First-principles data

| Compound | Symmetry | Case | Functional | Remark | Result | experiment |
|---|---|---|---|---|---|---|
| LuScMn2O6 | P-3m1 | - | GGA-PBEsol | doubtful | spin polarisation near the Fermi level -22.87 % | - |
| Mn2P | P-62m | spins ferromagnetic | GGA-PBEsol | - | spin polarisation near the Fermi level 40.05 %; largest atomic spin magnetic moment 2.451 μB | Mn2P (hexagonal, P-62m): ordered moment = 1.68 μB (for Mn, 4.2 K, Mn II site) |
| Fe4Co | Fmmm | under uniaxial strain of +1.5% in the [100] direction | GGA-PBEsol | - | spin polarisation near the Fermi level 6.68 %; largest atomic spin magnetic moment 2.386 μB; strain-induced change in total energy 1.256 meV/atom; uniaxial stress (tension positive) 2.580 GPa | - |
| IrCo2 | C2/c | under biaxial strain of -2.25% in the (001) plane, other dimensions fixed | GGA-PBE | - | spin polarisation near the Fermi level 7.15 %; largest atomic spin magnetic moment 1.378 μB; mean in-plane stress (negative in compression) -13.55 GPa | - |
| tetragonal La4Ni3O10 | - | under biaxial strain of +1.6% in the (001) plane, other dimensions fixed | GGA-PBEsol | doubtful | spin polarisation near the Fermi level -15.18 %; largest atomic spin magnetic moment 0.270 μB | - |
| TaV2MoSe6 | R3 | +1.5% biaxial strain in the (0001) plane | GGA-PBE | doubtful: the average over energy may be far from the value at the Fermi level itself, and can even change the other way | spin polarisation near the Fermi level 18.44 % | - |
| Pt3PdFe3 | R3 | cell parameters taken from Co3PdFe3 | GGA-PBEsol | - | spin polarisation near the Fermi level -8.85 %; largest atomic spin magnetic moment 2.464 μB | - |
| Co2CuAl2 | I4/mmm | - | GGA-PBE | - | spin polarisation near the Fermi level -54.22 %; largest atomic spin magnetic moment 1.225 μB; intraband plasma frequency ωp (isotropic average) 4.834 eV; Drude plasma frequency for light polarized in the basal plane 4.823 eV; Drude plasma frequency for light polarized along c 4.856 eV; ρ × λ (directional average) 11.04 10⁻¹⁶ Ω m² | - |
| Ti2Cr2AlN3 | P63mc | (0001) biaxial strain, ε = -1.5% | optB88-vdW | doubtful: a reported test of magnetic order or of stability may not show what is said of it | spin polarisation near the Fermi level 22.31 %; largest atomic spin magnetic moment 2.234 μB | - |
| Mn2NH | R-3m | cell parameters taken from Mn2NF | GGA-PBE | doubtful | spin polarisation near the Fermi level 7.52 % | - |
| Mn3Co6Ga2Sn | P-3m1 | - | GGA-PBEsol | doubtful: the average over energy may be far from the value at the Fermi level itself, and can even change the other way | spin polarisation near the Fermi level 55.45 % | - |
| MnFePd6 | Fm-3m | cell parameters taken from MnFeNi6 | DFT-LDA | doubtful | spin polarisation near the Fermi level 3.40 % | - |
| T′-La4Ni3O8 | - | - | revPBE | - | spin polarisation near the Fermi level -44.53 %; largest atomic spin magnetic moment 0.554 μB | - |
| LuVO3 | Pm-3m | cell parameters taken from PrVO3 | SCAN | doubtful | spin polarisation near the Fermi level 98.71 %; largest atomic spin magnetic moment 1.733 μB | unstrained LuVO3 (Pnma): ordered moment = 1.2 μB (single crystal, for V, single-crystal neutron diffraction and spherical neutron polarimetry) |
| FeBr2 | P42/mnm | - | GGA-PBE | not the ground state | spin polarisation near the Fermi level -100 %; largest atomic spin magnetic moment 3.489 μB | FeBr2 (P-3m1): ordered moment = 4.2 μB (for Fe, 4.2 K) |
| Hf2Nb2VN5 | I4/mmm | - | PW91 | - | spin polarisation near the Fermi level 17.79 %; largest atomic spin magnetic moment 1.296 μB | - |
| TiAl3N4 | P-43m | - | r²SCAN | doubtful | spin polarisation near the Fermi level 74.57 % | - |
| CrMnV2O8 | C2/m | (001) biaxial strain, ε = -1% | DFT-LDA | - | spin polarisation near the Fermi level 34.74 %; largest atomic spin magnetic moment 3.343 μB; strain-induced change in total energy 1.881 meV/atom; mean in-plane stress (negative in compression) -2.433 GPa | - |
| Pt4GeV | P-6m2 | +2.4% biaxial strain in the (0001) plane | r²SCAN | - | spin polarisation near the Fermi level 42.93 %; largest atomic spin magnetic moment 1.717 μB; strain-induced change in total energy 20.40 meV/atom; mean in-plane stress (negative in compression) 8.732 GPa | - |
| Sc2MnS4Cl2 | I4/mmm | under +1.5% shear between [110] and [001] | r²SCAN+rVV10 | doubtful: the average over energy may be far from the value at the Fermi level itself, and can even change the other way | spin polarisation near the Fermi level 98.44 % | - |
| ordered Sr0.5Ca0.5RuO3 | P4/mmm | external pressure of 12 GPa | revPBE | - | spin polarisation near the Fermi level 4.87 % | - |
| VSe2 | - | isolated sheet | WC | - | spin polarisation near the Fermi level -11.90 % | - |
| NaNiO2 | Cmcm | ferromagnetic configuration | DFT-LDA | - | spin polarisation near the Fermi level 68.74 %; largest atomic spin magnetic moment 0.690 μB | NaNiO2 (monoclinic Jahn-Teller distorted layered structure, C2/m): ordered moment = 1 μB (powder, for Ni, neutron diffraction) |
| HfZr2VS8 | Amm2 | - | r²SCAN+rVV10 | - | spin polarisation near the Fermi level 82.80 %; largest atomic spin magnetic moment 1.398 μB | - |
| WVS2Se2 | P-6m2 | - | DFT-LDA | - | spin polarisation near the Fermi level -5.35 % | - |
| MnFePd2 | P4/mmm | cell parameters taken from MnFeNi2 | GGA-PBE | - | spin polarisation near the Fermi level 34.10 %; largest atomic spin magnetic moment 2.535 μB | - |
| cubic perovskite BaRuO3 | - | - | GGA-PBEsol | - | spin polarisation near the Fermi level 4.20 % | - |
| CoFe | Cmmm | under uniaxial strain of -0.5% in the [001] direction | GGA-PBEsol | - | spin polarisation near the Fermi level -64.36 %; uniaxial stress (tension positive) -1.281 GPa | - |
| HoBi | Fm-3m | - | GGA-PBEsol | - | spin polarisation near the Fermi level -87.09 %; largest atomic spin magnetic moment 3.617 μB | ordered moment = 10.3 μB (for Ho, give or take 0.6, at a low temperature, by neutron diffraction, on a single crystal) |
| Cu2SiO4 | I41/amd | under uniaxial strain of -0.75% in the [001] direction | GGA-PBEsol | - | spin polarisation near the Fermi level -5.52 %; largest atomic spin magnetic moment 0.583 μB; strain-induced change in total energy 0.252 meV/atom | - |
| MnFePt6 | P4/mmm | - | DFT-LDA | - | spin polarisation near the Fermi level -7.92 %; largest atomic spin magnetic moment 3.642 μB | - |
| ScMn5Sn2C2 | I4/mmm | - | GGA-PBE | - | spin polarisation near the Fermi level -34.83 %; largest atomic spin magnetic moment 2.792 μB | - |